First-principles data

When CsCl-type PtTi (under 16 GPa pressure) is calculated with PBEsol+DMFT, the calculated band gap is 0.00 eV.
We ran DFT-r2SCAN on a two-dimensional structure of TiCl₃ (uniaxially strained by +4% along a shortest lattice vector) and found that its mean distance to the nearest neighbour is 2.414 Å, its height between the outermost atoms is 2.784 Å, its shortest distance from Ti to its first shell of neighbours is 2.408 Å, its longest distance from Ti to its first shell of neighbours is 2.458 Å and its transverse strain in the plane is -0.593 %.
We ran DFT-r2SCAN on tetragonal LiAgCrO₄ in I4̄, No. 82 (uniaxial [001] strain of +3.6%) and found that its median energy of the optical transitions is 4.480 eV, its energy relative to the unstrained cell is 1.448 meV/atom and its uniaxial stress, positive in tension is 0.911 GPa.
When monoclinic Ta₂MoS₅Se in Cm, No. 8 (strained +4.5% in shear between [100] and [010]) is calculated with r2SCAN-L, the density of states within about 0.2 eV of the Fermi level is 0.631 states/eV per atom.
We ran DFT-PBEsol on monoclinic HfZrB in C2/m, No. 12 and found that its density of states within about 0.4 eV of the Fermi level is 0.596 states/eV per atom and its energy relative to the P2/m order is 0.075 meV/atom.
When orthorhombic Sb₄N₆O in Pnnm, No. 58 is calculated with DFT-HSE06, the calculated band gap is 2.43 eV.
We ran DFT-r2SCAN on monoclinic YNbSe₄ in C2/c, No. 15 (under biaxial strain of +0.75% in the (100) plane) and found that its calculated band gap is 0.17 eV.
When NaHSe in C2/m is calculated with HSE06+D3(BJ), the median energy of the optical transitions is 7.615 eV.
We ran OFR2 on monoclinic HfTaV₂C₄ in C2/m, No. 12 (remark: doubtful: it includes the strain energy of another functional's geometry) and found that its formation energy is -0.72 eV/atom.
We ran rev-vdW-DF2 on orthorhombic HCl in Pnma, No. 62 (under 1.5 GPa pressure) and found that its volume is 15.9 Å³/atom. When HCl (Cmc21) at ambient pressure is measured, the volume is 19.77 Å³/atom (diffraction).
When tetragonal Cu₃BiS₄ in I4̄2m, No. 121 is calculated with MACE-MPA-0 (machine-learned potential), the formation energy is -0.22 eV/atom.
When tetragonal CoNb₆ in I4/mmm, No. 139 is calculated with SevenNet-l3i5 (machine-learned potential), the shear modulus (Hill average) is 23.23 GPa, the Young's modulus (Hill average) is 66.75 GPa, the elastic constant C11 is 231.5 GPa, the elastic constant C12 is 145.2 GPa, the elastic constant C13 is 146.4 GPa and the elastic constant C33 is 236.4 GPa.
We ran PET-OMat-S (machine-learned potential) on Lu2GeSe in R-3m and found that its elastic constant C44 is 56.75 GPa, its Poisson's ratio (Hill average) is 0.238, its longitudinal speed of sound in a polycrystal is 3.746 km/s, its transverse speed of sound in a polycrystal is 2.197 km/s and its elastic Debye temperature is 253.0 K.
We ran DFT-HSE06 on rhombohedral Y₅Mn₃Sb₈ in R3̄m, No. 166 and found that its magnetic moment is 0.76 μB/atom.
When Sc5HfCu4 in P4/mmm is calculated with DFT-PBEsol (remark: without LO-TO splitting), the highest zone-center phonon is 238 cm-1.
We ran MEAM (force field) on tetragonal Cr₃Ni₂ in P4/mmm, No. 123 and found that its lowest optical phonon at the zone centre (negative if imaginary) is 97.02 cm⁻¹.